DFT results

## 2H-WTe2
DFT-LDA results
theoretical bandgap: 0.67 eV
experiment: WTe2 (6-layer polytype, Pmn21): band gap = 0.03 eV (film, doped, 2 layers, 10 K, ARPES)

## 2H-MoTe2 (space group P6_3/mmc, no. 194), sheet, 2 ML
HSE06@PBE results
EA: 3.54 eV
experiment: MoTe2 (P63/mmc): electron affinity = 4.14 eV (film, 5.6 nm, UPS valence edge combined with the Tauc gap)

## rock-salt NaCl (space group Fm-3m, no. 225), (110)-oriented surface, 15.8 Å thick film
HSEsol results
theoretical smallest valence-to-conduction band gap at the same k-point: 5.664 eV
experiment: bulk NaCl (NaCl structure, Fm-3m): band gap = 8.61 eV

## scandium indium aluminum nitride (Sc2InAlN4) (space group R-3m, no. 166)
DFT (PBEsol) results
remark: without LO-TO splitting
maximum zone-center phonon frequency (no LO-TO splitting): 673 cm^-1